Calculated properties

Cd2SiGeP3Bi (No. 1) was studied in PBEsol+D3(BJ), where its theoretical band gap equals 0.38 eV.
BeZn5Se2Te4 (P3m1) was studied in evGW0@r2SCAN, where its theoretical min. direct gap equals 2.129 eV.
Within r2SCAN, PtPd2Ni6 (C2/m) is found to have a net magnetization of 0.67 μB/atom.
Sr2SnO4 (P42/ncm) (+0.5% uniaxial strain along [001]) was studied in rigid-ion Morse (force field) (remark: doubtful), where its average volume per atom equals 15.1 Å3/atom.
Mo3Ni2O8 (No. 186) ((0001) in-plane biaxial strain of +2%) was studied in PBEsol+DMFT (remark: doubtful: a label or description may not fit the structure that was computed), where its largest screened d-shell local moment in the paramagnetic phase equals 1.879 Bohr magnetons and its instantaneous d-shell moment (maximum over sites) equals 1.925 Bohr magnetons.
Within SevenNet-0 (machine-learned potential), Rb3K3H4F2 (No. 5) is found to have a bulk modulus of 17 GPa.
Within LDA, Li2IrMg (No. 216) (remark: doubtful) is found to have a Fermi velocity averaged over the Fermi surface of 6.407 10⁵ m/s.
Ga2In2P3Sb (No. 8) ((010) in-plane biaxial strain of -3%) was studied in MACE-MPA-0 (machine-learned potential), where its energy relative to the unstrained structure equals 15.71 meV atom⁻¹ and its average of the two in-plane principal stresses (tension taken as positive) equals -3.273 GPa.
Within EV93, GaAuSTe (No. 9) is found to have an electron effective mass of 0.40 m_e.
Within HSE06, Zn2Cd6Se5Te3 (No. 156) (applied [0001]–[1-100] shear of +1.5%) is found to have a ⟨d_NN⟩ of 2.632 Å, a shortest Se nearest-neighbour distance of 2.468 Å and a longest center-to-vertex distance in the Se coordination polyhedron of 2.674 Å.
Within HSE06, Li8Pt (No. 139) is found to have a theoretical band gap of 0.00 eV.
CaCu2Al (R-3m) was studied in LDA (remark: without LO-TO splitting), where its maximum zone-center phonon frequency (no LO-TO splitting) equals 347 1/cm.
CuRuCaSi2 (No. 119) (-1.5% biaxial strain in (001), no Poisson relaxation) was studied in HSE06, where its near-Fermi-level density of states (DOS, window half-width ≈ 0.2 eV) equals 0.441 states/eV per atom.
Cu3W (No. 71) was studied in PET-OMat-S (machine-learned potential), where its average volume per atom equals 12.9 Å3/atom.
SnPb3SeTe2S (No. 25) (+1.6% biaxial strain in (001), no Poisson relaxation) was studied in HSE06, where its ⟨d_NN⟩ equals 3.043 Å, its shortest Se nearest-neighbour distance equals 2.930 Å and its longest center-to-vertex distance in the Se coordination polyhedron equals 3.231 Å.
Within PBEsol, a sheet of YTeCl (on the lattice of BiTeCl) (remark: doubtful) is found to have an EA of 4.29 eV.
Within HSE06, MgCu2SiS4 (Pmn21) (+1% biaxial strain in the (001) plane) is found to have an a-axis length of 7.637 Å, a unit-cell edge length b of 6.529 Å, a unit-cell parameter c of 6.151 Å, a mass per unit volume of 3.332 g/cm3, a ⟨d_NN⟩ of 2.222 Å and a shortest Mg nearest-neighbour distance of 2.440 Å. As measured, MgCu2SiS4 (Pmn21) has a = 7.563, b = 6.448, c = 6.179 Å (single crystal, single-crystal X-ray diffraction, on the paper's own axes). As measured, unstrained MgCu2SiS4 (orthorhombic, Pmn21) has a density of 3.392 g/cm³ (from X-ray cell).
Within PBEsol, AlCaBr6 (No. 225) is found to have a heat of formation of -1.26 eV per atom.
Within PET-OMat-S (machine-learned potential), ZnCu2GeS2Se2 (No. 1) is found to have an average volume per atom of 20.7 Å3/atom.
Mo2TaTe6 (No. 187) was studied in LDA, where its near-Fermi-level density of states (DOS, window half-width ≈ 0.2 eV) equals 0.356 states/eV per atom.
Within PBEsol, Pd2WTiSi2 (No. 11) is found to have a near-Fermi-level density of states (DOS, window half-width ≈ 0.4 eV) of 0.582 states/eV per atom.
Within PET-OMat-S (machine-learned potential), Ga4AlAsBi4 (Imm2) is found to have a min. optical phonon freq. at Γ (imag. as negative) of 29.27 1/cm.
Within PBEsol, In4Mn4Nb3Ta5 (No. 107) is found to have a spectral reflectance at 589 nm of 60.33 %, a real refractive index (589 nm) of 4.396, an extinction coefficient at 589 nm of 3.900, a real refractive index (193 nm) of 1.192 and an extinction coefficient at 193 nm of 2.848.
Within MGGAC, hafnium germanate (No. 88) is found to have a theoretical band gap of 5.38 eV.
Li2Ba2AsBi (No. 51) was studied in PBEsol, where its average volume per atom equals 29.3 Å3/atom.
InCs2H5 (No. 123) was studied in r2SCAN (remark: without LO-TO splitting), where its maximum zone-center phonon frequency (no LO-TO splitting) equals 1363 1/cm.
Within HSE06, Ga2AuAgSe4 (No. 82) (+1.5% [100] uniaxial strain) is found to have a theoretical band gap of 0.80 eV.
Within MACE-MPA-0 (machine-learned potential), Ca3HfGeO7 (I4mm) (remark: without LO-TO splitting) is found to have a maximum zone-center phonon frequency (no LO-TO splitting) of 760 1/cm.
Within HSE06, In2Cr5Ti (No. 115) is found to have a theoretical band gap of 0.00 eV.
C10H4O2Se4 (No. 2) (constrained to the C10H4O2S4 lattice) was studied in LDA, where its direction-averaged hole mass m_h (harmonic mean) equals 2.151 m_e.
Within HSE06, WZ indium arsenide (+1% [0001] uniaxial strain) is found to have an average volume per atom of 28.6 Å3/atom. Experimentally, unstrained InAs (F-43m) has a volume of 27.79 Å³/atom (diffraction).
Mo2Ti4W2Ta (No. 12) was studied in EAM (force field), where its average volume per atom equals 16.8 Å3/atom.